DFT-PBE predicts that HfWO$_5$ (space group I4mm) (under an applied pressure of 3 GPa) has a volume of 19.1 Å³ per atom. DFT-r2SCAN gives HfZr$_4$TiN$_6$ (space group Cm) a volume of 11.6 Å³ per atom. DFT-r2SCAN predicts that InGa2AlO6 (space group R3) has a volume of 10.1 Å³ per atom. PET-OMAD-S+D3(BJ) (machine-learned potential) gives KBaTiBiO$_6$ (space group F-43m) (under an applied pressure of 12 GPa) a volume of 12.3 Å³ per atom. SevenNet-l3i5 (machine-learned potential) predicts that Fe$_3$Sb (space group Pm-3m) has a volume of 13.6 Å³ per atom. DFT (LDA) predicts that ZrW2TiSi4 (space group Pmm2) (-0.5% biaxial strain in the (100) plane) has a volume of 15.1 Å³ per atom. r2SCAN+rVV10 gives Sr$_2$PbNbO$_6$ (space group P4/mmm) a volume of 14.6 Å³ per atom. DFT-PBEsol gives WFe (space group Cmmm) (-1% strain applied along the [001] axis) a volume of 13.3 Å³ per atom. DFT-PBE gives Al3AsSb2 (space group P-4m2) (+1.5% uniaxial strain along [001]) a volume of 28.1 Å³ per atom. In experiments on SiO2 (P3221) at ambient pressure, the volume is 12.54 Å³/atom (diffraction). DFT-PBEsol predicts that alpha-quartz SiO2 (space group P3121) (at 10 GPa) has a volume of 10.7 Å³ per atom. MACE-MPA-0 (machine-learned potential) gives NbRuCuAl (space group Pmmm) (+1.6% biaxial strain in the (001) plane) (remark: doubtful: it relaxed to a cell whose proportions differ from the given one's by over 8%) a volume of 14.9 Å³ per atom. As measured, unstrained Ca3SnO (Pm-3m) has a volume of 22.59 Å³/atom (diffraction). r2SCAN+rVV10 gives inverse perovskite Ca$_3$SnO (+2.25% strain applied along the [001] axis) a volume of 22.6 Å³ per atom. DFT-PBEsol gives Pd2HgAg (space group C2/m) a volume of 16.3 Å³ per atom. DFT-PBEsol predicts that Sr$_3$Ti$_2$RuO$_9$ (space group P4/mmm) (remark: doubtful) has a volume of 11.8 Å³ per atom. DFT-PBEsol predicts that YFe$_4$Al$_8$ (space group I4/mmm) (under biaxial strain of +0.8% in the (001) plane) has a volume of 14.4 Å³ per atom. MACE-MPA-0 (machine-learned potential) predicts that ordered Hf$_{0.5}$Zr$_{0.5}$NbO$_4$ (space group P2/m) has a volume of 10.9 Å³ per atom. As measured, SnS (Fm-3m) has a volume of 24.39 Å³/atom (diffraction). SevenNet-l3i5 (machine-learned potential) gives rock-salt tin monosulfide (space group Fm-3m) a volume of 25.0 Å³ per atom. DFT (LDA) gives InSbSeTe$_2$ (space group R3m) a volume of 28.6 Å³ per atom. DFT-PBEsol predicts that AgAuCuSn (space group P3m1) has a volume of 17.5 Å³ per atom. MACE-MPA-0 (machine-learned potential) gives ordered Na$_{0.5}$Li$_{0.5}$CuO (space group Immm) a volume of 14.1 Å³ per atom. PET-OMat-S (machine-learned potential) gives ordered Ge$_{0.5}$Si$_{0.5}$SSe (space group C2) (+1% strain applied along the [001] axis) a volume of 26.9 Å³ per atom. rev-vdW-DF2 gives CdSn$_3$O$_4$ (space group P4mm) a volume of 18.0 Å³ per atom. DFT-PBE gives Tb$_3$Mn$_6$GeSi$_2$ (space group P6$_3$/mmc) a volume of 16.3 Å³ per atom. rev-vdW-DF2 gives SiSH$_2$ (space group P4/mmm) a volume of 12.4 Å³ per atom. PBEsol+D3(BJ) gives Mg3ZnSi2O8 (space group R-3m) a volume of 9.3 Å³ per atom. DFT-PBEsol predicts that Eu$_3$In$_2$O$_5$F$_2$ (space group I4/mmm) has a volume of 15.4 Å³ per atom. DFT-PBE gives B2 ZrCu (under biaxial strain of +0.75% in the (001) plane) a volume of 17.5 Å³ per atom. LAK gives ordered In$_{0.5}$Ga$_{0.5}$Sb (space group P3m1) a volume of 34.1 Å³ per atom. Measurements on unstrained YbMn2Sb2 (P-3m1) find a volume of 26.35 Å³/atom (diffraction). SevenNet-l3i5 (machine-learned potential) gives YbMn2Sb2 (space group P-3m1) (-3% biaxial strain in the (0001) plane) a volume of 25.1 Å³ per atom. DFT (LDA) predicts that ordered In$_{0.5}$Ga$_{0.5}$AlSe$_3$ (space group P-3m1) has a volume of 23.2 Å³ per atom. DFT-PBE gives MgAl2ZrO6 (space group R32) (at 1.5 GPa) a volume of 9.6 Å³ per atom. MACE-MPA-0+D3(BJ) (machine-learned potential) gives ordered In$_{0.5}$Ga$_{0.5}$Te (space group P-6m2) a volume of 31.6 Å³ per atom.